DFT results

At the LDA level, P2Te3 (space group C2/m) shows an E_form of 0.12 eV atom⁻¹.
According to HSE06, Hg2MgZnSe4 (space group Fmm2) has a mean atomic volume of 27.0 Å³ per atom.
According to r²SCAN, Sc4TeS2 (space group Cmcm) (+1% isotropic strain within the (010) plane) has a mean atomic volume of 20.6 Å³ per atom.
According to r²SCAN, Cu2TeSe6 (space group P-31m) has a mean atomic volume of 20.8 Å³ per atom.
At the PET-MAD-S 1.6 (machine-learned potential) level, LaPtGa2 (space group Cmcm) shows a minimum optical phonon frequency ω_min at the Γ point (imaginary modes negative) of 24.55 cm-1.
At the r²SCAN+D3(BJ) level, CaS2 (space group P-3m1) shows a N(E) within ~0.2 eV of E_F of 1.090 states/eV per atom, an average band velocity magnitude at E_F of 2.586 10⁵ m/s and a structural energy difference relative to the Pna21 form of 795.1 meV atom⁻¹.
According to LDA, WSi2 (space group Pnma) has a mean atomic volume of 13.8 Å³ per atom. In experiments on WSi2 (I4/mmm), the volume is 13.48 Å³/atom (diffraction).
According to r²SCAN, HfTa2VO8 (space group C222) (at 12 GPa) has a mean atomic volume of 12.1 Å³ per atom.